Calculated properties

When trigonal ordered SnSe1.25Te0.75 in #156 is calculated with rev-vdW-DF2, the formation energy per atom is -0.12 eV/atom.
When tetragonal Sc2ZnSb4 in #115 (under biaxial strain of -0.8% in the (001) plane) is calculated with PBEsol, the atomic volume is 23.2 Å³ per atom.
We ran optPBE-vdW on rhombohedral BeCd6Te7 in #146 and found that its formation energy per atom is -0.42 eV/atom.
When monoclinic C4OS5 in #7 (under 4 GPa) is calculated with HSE06+D3, the atomic volume is 15.3 Å³ per atom. When C4OS5 (Pc) at ambient pressure is measured, the volume is 18.66 Å³/atom (294 K, diffraction).
When Pd7Sb in Fm-3m is calculated with r2SCAN, the near-Fermi-level density of states (DOS, window half-width ≈ 0.2 eV) is 1.152 states/eV per atom.
When tetragonal Ni7GaAs2 in #139 is calculated with PBEsol+DMFT, the maximum long-time d-shell magnetic moment in the paramagnetic phase is 0.069 Bohr magnetons, the largest instantaneous d-electron local moment is 0.996 Bohr magnetons and the quasiparticle mass enhancement is 1.385.
We ran r2SCAN on tetragonal SnIn2Se2Te2 in #119 and found that its formation energy per atom is -0.34 eV/atom.
When tetragonal Ru2CoPt4Ag in #123 is calculated with HISS (remark: doubtful), the atomic volume is 15.2 Å³ per atom.